Calculated properties

Q: What does SCAN give for MoSSe [P-6m2]?
A: The calculated widest DOS gap near the Fermi level E_F is 0.687 eV and the calculated energy separation between the highest filled and lowest empty states is 0.687 eV.
Measurements on MoSSe (P3m1) find an optical gap of 1.78 eV (film, 1 layer, 0 K, photoluminescence of the neutral exciton).

Q: What does DFT-PBEsol give for substitutional iodine on the sulfur site (next to 1 Cd and 3 Zn) in ordered Cd₀.₅Zn₀.₅S [P3m1, #156] (doped with 25% iodine)?
A: The calculated widest DOS gap near the Fermi level E_F is 0.834 eV and the calculated energy separation between the highest filled and lowest empty states is 0.000 eV.

Q: What does DFT-PBE give for a neutral silicon vacancy (site 2 of 2) in alpha-Si₃N₄ (28 atoms per supercell)?
A: The calculated widest DOS gap near the Fermi level E_F is 3.542 eV and the calculated energy separation between the highest filled and lowest empty states is 0.000 eV.
Experimentally, undoped Si3N4 (P31c) has an optical gap of 5.6 eV (powder, diffuse reflectance edge).

Task: estimate the DFT-PBEsol result for Cr substituting for Mn in MgMnS3 [R-3] (1 in 6) (remark: doubtful: the moment doesn't fit the electron count, so bands are partly filled on this k-mesh).
Answer: calculated widest DOS gap near the Fermi level E_F 0.441 eV and calculated energy separation between the highest filled and lowest empty states 0.000 eV

Q: What does WC give for substitutional bromine on the sulfur site (6-fold site) in CuCrS₂ [R3m, #160] (1 out of 14) (remark: doubtful: the moment doesn't fit the electron count, so bands are partly filled on this k-mesh)?
A: The calculated widest DOS gap near the Fermi level E_F is 0.408 eV and the calculated energy separation between the highest filled and lowest empty states is 0.000 eV.
Experimentally, CuCrS2 (R3m) has a band gap of 0.83 eV (nanostructure, UV-vis-NIR absorption).

Q: What does AM05 give for Sc₃Al₂GaN₆ [R3, #146]?
A: The calculated widest DOS gap near the Fermi level E_F is 2.869 eV and the calculated energy separation between the highest filled and lowest empty states is 2.869 eV.

Task: estimate the B3LYP result for a neutral selenium vacancy in ordered WS₁.₅Se₀.₅ [P3m1, #156] (24 atoms per supercell).
Answer: calculated widest DOS gap near the Fermi level E_F 1.480 eV and calculated energy separation between the highest filled and lowest empty states 1.480 eV

Task: estimate the DFT (r2SCAN) result for a neutral oxygen vacancy (site 3 of 8) in ordered Mg₀.₁₂₅Zn₀.₈₇₅O [Pm, #6] (32 atoms per supercell).
Answer: calculated widest DOS gap near the Fermi level E_F 1.776 eV and calculated energy separation between the highest filled and lowest empty states 1.776 eV

Task: estimate the AM05 result for MgZnSiO4 [Imma].
Answer: calculated widest DOS gap near the Fermi level E_F 2.930 eV and calculated energy separation between the highest filled and lowest empty states 2.930 eV

Q: What does AM05 give for neutral copper in an interstitial position in Hf₂ZrTiO₈ [Pmm2, #25] (24 atoms per supercell)?
A: The calculated widest DOS gap near the Fermi level E_F is 2.203 eV and the calculated energy separation between the highest filled and lowest empty states is 0.000 eV.

Q: What does hybrid DFT (HSE06) give for a neutral oxygen vacancy (site 4 of 4) in SrTaNO₂ [C2/m, #12] (40 atoms per supercell) (remark: doubtful: the moment doesn't fit the electron count, so bands are partly filled on this k-mesh)?
A: The calculated widest DOS gap near the Fermi level E_F is 1.204 eV, the calculated energy separation between the highest filled and lowest empty states is 0.000 eV, the total spin magnetic moment of the cell is 1 μ_B and the largest local magnetic moment (spin contribution) is 0.056 μ_B.
In the lab, undoped SrTaNO2 (alloy, I4/mcm) shows a band gap of 2.11 eV.

Q: What does rev-vdW-DF2 give for Co substituting for Cr in CrAlO2Cl2 [Pmm2] (1 in 4)?
A: The calculated widest DOS gap near the Fermi level E_F is 0.571 eV and the calculated energy separation between the highest filled and lowest empty states is 0.155 eV.

Task: estimate the DFT (LDA) result for substitutional iodine on the selenium site (site 2 of 7) in ordered WSe₁.₇₅Te₀.₂₅ [P3m1, #156] (1 out of 28).
Answer: calculated widest DOS gap near the Fermi level E_F 0.244 eV and calculated energy separation between the highest filled and lowest empty states 0.000 eV

Task: estimate the HSE06@PBE result for ordered PbS₀.₅Se₀.₅ [R3̄m, #166].
Answer: calculated widest DOS gap near the Fermi level E_F 0.776 eV and calculated energy separation between the highest filled and lowest empty states 0.776 eV
When PbS0.5Se0.5 (alloy, Fm-3m) is measured, the band gap is 0.33 eV (300 K).

Task: estimate the PBE+D3(BJ) result for a neutral zinc vacancy (site 3 of 5) in CdZn₅S₆ [P3m1, #156] (48 atoms per supercell).
Answer: calculated widest DOS gap near the Fermi level E_F 1.689 eV and calculated energy separation between the highest filled and lowest empty states 0.000 eV

Task: estimate the hybrid DFT (HSE06) result for a neutral indium vacancy (next to 1 N) in In₃AlNP₃ [Amm2, #38] (32 atoms per supercell).
Answer: calculated widest DOS gap near the Fermi level E_F 0.219 eV, calculated energy separation between the highest filled and lowest empty states 0.219 eV, total spin magnetic moment of the cell 1 μ_B and largest local magnetic moment (spin contribution) 0.551 μ_B

Task: estimate the AM05 result for a neutral chlorine vacancy (next to 4 Li and 2 Na) in ordered Na₀.₅Li₀.₅Cl [P4/mmm, #123] (32 atoms per supercell).
Answer: calculated widest DOS gap near the Fermi level E_F 4.091 eV and calculated energy separation between the highest filled and lowest empty states 0.850 eV

Task: estimate the HSE06@PBE result for ordered Al₀.₇₅In₀.₂₅N [Pm3̄m, #221].
Answer: calculated widest DOS gap near the Fermi level E_F 3.343 eV and calculated energy separation between the highest filled and lowest empty states 3.343 eV

Q: What does SCAN give for a neutral antimony vacancy (site 3 of 3) in a sheet of BiSb₃Te₆ (20 atoms per supercell)?
A: The calculated widest DOS gap near the Fermi level E_F is 0.748 eV and the calculated energy separation between the highest filled and lowest empty states is 0.000 eV.

Task: estimate the DFT-PBE result for rhombohedral KNbO₃.
Answer: calculated widest DOS gap near the Fermi level E_F 2.197 eV and calculated energy separation between the highest filled and lowest empty states 2.197 eV

Task: estimate the PBE0 result for a neutral palladium-on-sodium antisite defect in Na₂PdC₂ [P3̄m1, #164] (biaxially strained by -2% in the (0001) plane (ordered-cell indices), supercell of 30 atoms) (remark: doubtful).
Answer: calculated widest DOS gap near the Fermi level E_F 1.151 eV and total spin magnetic moment of the cell 1 μ_B
Experimentally, undoped Na2PdC2 (P-3m1) has a smallest direct gap of 2.09 eV (powder, diffuse reflectance).

Q: What does mBJ give for substitutional lead on the indium site in InGa₂AlO₆ [R3, #146] (1 out of 4)?
A: The calculated widest DOS gap near the Fermi level E_F is 2.052 eV and the calculated energy separation between the highest filled and lowest empty states is 0.597 eV.

Q: What does DFT-PBEsol give for Zr₂GeSiO₈ [I4̄, #82]?
A: The calculated widest DOS gap near the Fermi level E_F is 4.085 eV and the calculated energy separation between the highest filled and lowest empty states is 4.085 eV.

Task: estimate the PBE+D3(BJ) result for a neutral tellurium-on-sulfur antisite defect in Sb₂SSeTe [R3m, #160] (35 atoms per supercell).
Answer: calculated widest DOS gap near the Fermi level E_F 0.329 eV and calculated energy separation between the highest filled and lowest empty states 0.329 eV

Q: What does DFT-PBEsol give for WMoSe₃Te [P3m1, #156]?
A: The calculated widest DOS gap near the Fermi level E_F is 0.614 eV and the calculated energy separation between the highest filled and lowest empty states is 0.614 eV.

Q: What does DFT-PBEsol give for substitutional zinc on the indium site (site 1 of 3) in ordered In₁.₅Ga₀.₅O₃ [R3, #146] (1 out of 12)?
A: The calculated widest DOS gap near the Fermi level E_F is 1.300 eV and the calculated energy separation between the highest filled and lowest empty states is 0.000 eV.

Task: estimate the DFT-PBE result for substitutional selenium on the sulfur site in KFeS₂ [C2/c, #15] (1 out of 16).
Answer: calculated widest DOS gap near the Fermi level E_F 0.554 eV and calculated energy separation between the highest filled and lowest empty states 0.554 eV
When undoped KFeS2 (C2/c) is measured, the band gap is 0.35 eV.

Task: estimate the DFT-PBEsol result for a neutral O vacancy (next to 1 Cu and 3 Ga) in Cu2InGaO4 [P-3m1] (32-atom cell).
Answer: calculated widest DOS gap near the Fermi level E_F 0.652 eV and calculated energy separation between the highest filled and lowest empty states 0.652 eV

Q: What does rev-vdW-DF2 give for a neutral O interstitial in BP [P-6m2] (36-atom cell)?
A: The calculated widest DOS gap near the Fermi level E_F is 0.547 eV and the calculated energy separation between the highest filled and lowest empty states is 0.547 eV.
Measurements on undoped BP (F-43m) find a band gap of 2.0 eV (298 K).

Q: What does HSE06@PBE give for ordered Ge₂.₅Si₀.₅N₄ [I4̄, #82]?
A: The calculated widest DOS gap near the Fermi level E_F is 3.276 eV and the calculated energy separation between the highest filled and lowest empty states is 3.276 eV.

Q: What does HSE06@PBE give for substitutional nitrogen on the oxygen site (3-fold site) in InGaO₃ [P6₃/mmc, #194] (1 out of 18)?
A: The calculated widest DOS gap near the Fermi level E_F is 2.617 eV, the calculated energy separation between the highest filled and lowest empty states is 2.617 eV, the total spin magnetic moment of the cell is 1 μ_B and the largest local magnetic moment (spin contribution) is 0.301 μ_B.
Measurements on undoped InGaO3 (β-Ga2O3 type, C2/m) find a band gap of 3.3 eV (approximate).

Q: What does HSE06@PBE give for N substituting for O in alpha-quartz GeO2 [P3221] (16.7% N) (remark: doubtful)?
A: The calculated widest DOS gap near the Fermi level E_F is 2.795 eV.
Experiment gives undoped GeO2 (hexagonal, quartz type, P3121) a band gap of 6.6 eV.